{"compound": "Zn2CaAs2", "space_group": "P-3m1, trigonal", "method": "r2SCAN meta-GGA", "heat of formation [eV per atom]": -0.81}
{"compound": "In2BiTe", "space_group": "P4/mmm", "method": "r2SCAN+rVV10", "remark": "80% if the elements aren't told apart", "percentage of total facet area from the dominant form in the equilibrium morphology [%]": 55}
{"compound": "TiSe3", "space_group": "P21/m", "method": "r2SCAN+D4", "K0 [GPa]": 35}
{"compound": "MgAl2O4 spinel", "space_group": "Fd-3m", "system": "(100) surface", "method": "r2SCAN meta-GGA", "γ_surf [J m-2]": 1.61, "observed": "MgAl2O4 (spinel, Fd-3m): mean surface energy 1.8 J/m² (surface enthalpy, derived indirectly, oxide melt solution calorimetry)"}
{"compound": "Nb2SrRbO6", "space_group": "P4/mmm, tetragonal", "method": "r2SCAN+rVV10", "cell volume per atom [A^3/atom]": 13.1}
{"compound": "RhHfSi", "space_group": "Pnma, orthorhombic", "system": "dilute Zr solute", "method": "r2SCAN meta-GGA", "ΔH_sol(Zr) [eV]": -1.78, "enthalpy of solution of Zr at saturation [eV]": 0.01, "Zr-induced volume change per dopant atom [Å3]": 1.0}
{"compound": "Zn2CdMgO4", "space_group": "Pmn21, orthorhombic", "system": "(2 1 0) facet", "method": "r2SCAN meta-GGA", "γ_surf [J m-2]": 1.11}
{"compound": "Sc3Te2Se2", "space_group": "C2/m, monoclinic", "system": "face: (3 1 -1)", "method": "r2SCAN meta-GGA", "γ_(31−1) for the most stable termination [J m-2]": 0.38, "work function of the most stable (31−1) termination [eV]": 3.99}
{"compound": "Nb2TiZnO8", "space_group": "P2, monoclinic", "system": "(1 0 1) facet", "method": "r2SCAN meta-GGA", "γ_surf [J m-2]": 1.40}
{"compound": "Ta3TiC4", "space_group": "Pm-3m, cubic", "method": "r2SCAN meta-GGA", "K0 [GPa]": 323}
{"compound": "Zr2HfN4", "space_group": "Pnma, orthorhombic", "method": "r2SCANh", "net spin moment [μB/atom]": 0.00}
{"compound": "Ga5Zn3Ba2", "space_group": "P-4m2, tetragonal", "method": "r2SCAN+rVV10", "ρ [g/cm3]": 6.30, "decomposition energy ΔEd (compound minus competing phases) [meV atom⁻¹]": 12, "cohesive energy [eV per atom]": 2.90, "N(EF) [per eV per atom]": 0.34}
{"compound": "CuLi2Ge2", "space_group": "R-3m, rhombohedral", "method": "r2SCAN meta-GGA", "heat of formation [eV per atom]": -0.13}
{"compound": "W16CuSr7O48", "space_group": "P1, triclinic", "method": "r2SCAN+U", "cell volume per atom [A^3/atom]": 14.3}
{"compound": "Ga3In2As3S3", "space_group": "Pmm2, orthorhombic", "method": "r2SCAN+rVV10", "heat of formation [eV per atom]": -0.56}
{"compound": "La3B2N4", "space_group": "Immm", "method": "r2SCAN meta-GGA", "ρ [g/cm3]": 6.41, "decomposition energy ΔEd (compound minus competing phases) [meV atom⁻¹]": -17, "cohesive energy [eV per atom]": 6.32, "N(EF) [per eV per atom]": 0.12, "observed": "density 6.42 g/cm³ (orthorhombic, calculated from X-ray cell, X-ray diffraction)"}
{"compound": "AlScCO", "space_group": "P63mc, hexagonal", "method": "r2SCAN+rVV10", "ρ [g/cm3]": 3.59, "decomposition energy ΔEd (compound minus competing phases) [meV atom⁻¹]": -37, "cohesive energy [eV per atom]": 6.59}
{"compound": "anti-Th3P4-type Bi3Gd4", "system": "(2 1 1) facet", "method": "r2SCAN meta-GGA", "remark": "on the second side of (211), next to Gd", "r2SCAN activation energy for H2 dissociation from the gas phase [eV]": 0.09, "Ea(H2* dissociation, r2SCAN) [eV]": 0.33, "r²SCAN transition state energy for dissociative chemisorption of H2 [eV]": 0.09, "r2SCAN dissociative adsorption energy of H2 (adjacent fragments) [eV]": -1.46}
{"compound": "Ru2CrSi", "space_group": "Fm-3m", "method": "r2SCAN meta-GGA", "highest magnetic moment on any atom [μB]": 2.24, "saturation magnetization [T]": 0.00, "energy advantage of parallel spin alignment over the best alternative arrangement [meV per magnetic atom]": -71}
{"compound": "In5La3O12", "space_group": "Ia-3d, cubic", "method": "HSE06 hybrid DFT", "calculated smallest valence-to-conduction band separation at the same k-point [eV]": 3.71, "ρ [g/cm3]": 6.61, "decomposition energy ΔEd (compound minus competing phases) [meV atom⁻¹]": 27}
{"compound": "antiferroelectric orthorhombic HfPbO3", "method": "HSE06 hybrid DFT", "low-frequency dielectric constant": 100.5, "observed": "static permittivity 90 (powder)"}
{"compound": "CaRh6SiSb3", "space_group": "P-6m2", "method": "r2SCAN meta-GGA", "heat of formation [eV per atom]": -0.71}
{"compound": "NiLaSb", "space_group": "P63/mmc, hexagonal", "method": "r2SCAN+rVV10", "net spin moment [μB/atom]": 0.00}
{"compound": "SnLa3", "space_group": "Pm-3m, cubic", "system": "(1 1 1) facet", "method": "r2SCAN+rVV10", "γ_surf [J m-2]": 0.95}
{"compound": "Ti5CN4", "space_group": "R-3m", "method": "r2SCAN meta-GGA", "ρ [g/cm3]": 5.32, "decomposition energy ΔEd (compound minus competing phases) [meV atom⁻¹]": 11, "cohesive energy [eV per atom]": 6.78, "N(EF) [per eV per atom]": 0.39}
{"compound": "TaNb3", "space_group": "Pm-3n", "method": "r2SCAN meta-GGA", "cell volume per atom [A^3/atom]": 18.5}
{"compound": "Ba4Au7ScF32", "space_group": "P1", "method": "r2SCAN meta-GGA", "cell volume per atom [A^3/atom]": 16.8}
{"compound": "KErZnO3", "space_group": "Cmcm", "method": "r2SCAN meta-GGA", "ρ [g/cm3]": 5.57, "decomposition energy ΔEd (compound minus competing phases) [meV atom⁻¹]": 107}
{"compound": "Ta8SnZn15N24", "space_group": "P1, triclinic", "method": "r2SCANh", "calculated E_gap [eV]": 1.58}
{"compound": "RaSrO4", "space_group": "C2/m, monoclinic", "method": "r2SCAN+rVV10", "shear elastic modulus [GPa]": 29, "Young's modulus E [GPa]": 79}
{"compound": "CuAu-ordered In0.5Ga0.5P", "space_group": "P-4m2, tetragonal", "system": "Ni atom occupying a Ga lattice site", "method": "r2SCAN, against HSE06's band edges", "acceptor level above the VBM [eV]": 0.54, "depth ΔE of the deepest defect level from the closer of Ec and Ev [eV]": 0.54}
{"compound": "AlZr2C MAX phase", "system": "dilute Ga solute", "method": "r2SCAN meta-GGA", "enthalpy of solution of Ga at saturation [eV]": 0.11, "Ga-induced volume change per dopant atom [Å3]": -0.6}